We ran TPSS on tetragonal FeAlGe [I4mm, tetragonal] (remark: doubtful: it includes the strain energy of another functional's geometry) and found that its energy relative to the P4/nmm phase is 39.73 meV atom⁻¹. We ran r2SCAN on Sr3SiO [Pnma] and found that its longest Si bond length in the first coordination shell is 3.545 angstrom. When monoclinic W3Se3S2Te [Cm, monoclinic] is calculated with HSE06+D3, the volume is 20.2 Å3/atom. We ran rVV10 on triclinic C7H7IN2O [P-1, triclinic] and found that its volume is 11.4 Å3/atom. Measurements on P (Cmce) at ambient pressure find a volume of 19.03 Å³/atom (293 K, diffraction). We ran SCAN+rVV10 on rhombohedral phosphorus [R-3m, rhombohedral] (at a pressure of 2 GPa) and found that its volume is 22.6 Å3/atom. Measurements on LaIrSi (P213) find a volume of 21.47 Å³/atom (diffraction). We ran PET-OMat-S (machine-learned potential) on cubic LaIrSi [P213, cubic] and found that its volume is 22.2 Å3/atom. When CdO (Fm-3m) is measured, the band gap is 0.84 eV (100 K, thermoreflectance). When rock-salt cadmium oxide is calculated with WC+SOC, the theoretical E_gap is 0.00 eV. Experimentally, unstrained TiPt3 (P-3m1) has a volume of 14.61 Å³/atom (diffraction). When D024 TiPt3 ((0001) biaxial strain, ε = +2%) is calculated with MEAM (force field), the volume is 15.6 Å3/atom. When MnFe8Pd2Ni [Pmm2] is calculated with BEEF-vdW (remark: doubtful), the DOS within ~0.4 eV of EF is 1.049 states/eV per atom, the spin polarization P close to the Fermi level is -32.87 % and the maximum spin magnetic moment on a single atom is 2.812 Bohr magnetons. We ran PBEsol on monoclinic PdFe4 [C2/m, monoclinic] (constrained to the PdNi4 lattice) and found that its DOS within ~0.2 eV of EF is 1.307 states/eV per atom, its spin polarization P close to the Fermi level is -20.00 % and its maximum spin magnetic moment on a single atom is 2.455 Bohr magnetons. When cubic nickel germanide [P213, cubic] (under uniaxial strain of +2% in the [111] direction) is calculated with r2SCAN (remark: doubtful: the average over energy may be far from the value at the Fermi level itself, and can even change the other way), the DOS within ~0.2 eV of EF is 0.391 states/eV per atom. When orthorhombic C3H20N4Se10 [Fmm2, orthorhombic] is calculated with SevenNet-l3i5+D3(BJ) (machine-learned potential) (remark: doubtful: it relaxed to a cell whose proportions differ from the given one's by over 8%), the wavenumber of the lowest-lying optical phonon at the Brillouin zone centre (negative if imaginary) is 24.74 cm^-1. We ran r2SCAN on monoclinic CdSr4O5 [C2/m, monoclinic] and found that its heat of formation is -2.65 eV/atom. When rhombohedral Fe4NiGa2 [R-3m, rhombohedral] is calculated with r2SCAN, the volume is 12.0 Å3/atom. We ran rev-vdW-DF2 on Li4NI [P4/nmm] (remark: doubtful) and found that its unit-cell edge length c is 3.930 angstrom. We ran r2SCAN on monoclinic Pb3CdSSe3 [Cm, monoclinic] and found that its theoretical E_gap is 1.07 eV. We ran MS0 on Zr3Rh2Cu [P4/mmm] (remark: doubtful: it includes the strain energy of another functional's geometry) and found that its heat of formation is -0.62 eV/atom. We ran SevenNet-l3i5+D3(BJ) (machine-learned potential) on orthorhombic zinc metasilicate [Pnma, orthorhombic] and found that its Hill-averaged shear modulus GH is 128.9 GPa, its Hill-averaged Young's modulus is 333.4 GPa, its ν (Hill average) is 0.293, its speed of sound (longitudinal, polycrystalline) is 8.891 km/s, its transverse elastic wave velocity in the polycrystal is 4.812 km/s and its Debye temperature ΘD from the average sound velocity is 785.3 K. When rhombohedral RuCoGe2Si2 [R-3m, rhombohedral] is calculated with SevenNet-l3i5 (machine-learned potential), the Hill-averaged shear modulus GH is 22.52 GPa, the Hill-averaged Young's modulus is 64.18 GPa, the C11 is 157.0 GPa, the C12 is 121.6 GPa, the C13 is 132.5 GPa and the C33 is 220.1 GPa. We ran PBEsol+DMFT on Ni7Ag [Fm-3m] (on the lattice of Cu7Ag) and found that its maximum PM-phase persistent d-shell moment is 0.443 Bohr magnetons, its max. instantaneous d moment is 1.044 Bohr magnetons and its mass enhancement m*/m is 2.986. We ran PBEsol on tetragonal Pt4Pd4Ga [I4/mmm, tetragonal] and found that its C33 is 293.4 GPa, its C44 is 97.49 GPa, its ν (Hill average) is 0.372, its speed of sound (longitudinal, polycrystalline) is 4.488 km/s, its transverse elastic wave velocity in the polycrystal is 2.028 km/s and its Debye temperature ΘD from the average sound velocity is 278.6 K. When rhombohedral NaYIn2I6 [R3, rhombohedral] is calculated with PBEsol, the cell length a is 8.279 angstrom, the unit-cell edge length c is 20.70 angstrom, the calculated density is 4.472 g/cm^3 and the average nearest-neighbor distance is 3.090 angstrom. We ran HSE06 on tetragonal AlB4N5 [I-4, tetragonal] and found that its theoretical minimum direct band gap is 6.088 eV and its orientationally averaged effective hole mass (harmonic average) is 0.562 m₀. We ran PET-OMat-S (machine-learned potential) on BaRu3Ni2 [P6/mmm] and found that its Hill-averaged shear modulus GH is 37.11 GPa, its Hill-averaged Young's modulus is 101.9 GPa, its C11 is 164.6 GPa, its C12 is 120.4 GPa, its C13 is 108.6 GPa and its C33 is 206.7 GPa. We ran PBEsol on orthorhombic AgNa4Cl5 [Immm, orthorhombic] and found that its volume is 21.6 Å3/atom. When trigonal Sn7Ge7Si2 [P3m1, trigonal] is calculated with PBEsol, the volume is 27.4 Å3/atom. When ZnTe (F-43m) is measured, the electron mass is 0.13 m_e. When hexagonal zinc telluride [P6422, hexagonal] is calculated with r2SCAN, the effective mass of electrons is 0.09 m₀. We ran SevenNet-0 (machine-learned potential) on monoclinic Ba2Zn2Sn [C2/c, monoclinic] and found that its wavenumber of the lowest-lying optical phonon at the Brillouin zone centre (negative if imaginary) is 18.71 cm^-1. We ran HSE06 on orthorhombic MgHg3STe3 [Pmm2, orthorhombic] (remark: doubtful: it includes the strain energy of another functional's geometry) and found that its heat of formation is -0.49 eV/atom. When Zr2ScRh3 [Immm] is calculated with PBEsol, the heat of formation is -0.83 eV/atom. We ran r2SCAN on orthorhombic Tl2GeClBr3 [Immm, orthorhombic] and found that its volume is 33.1 Å3/atom. When orthorhombic In3Al2P3Sb2 [Imm2, orthorhombic] (constrained to the In3Al2As3Sb2 lattice) is calculated with r2SCAN, the median optical transition energy is 3.885 eV.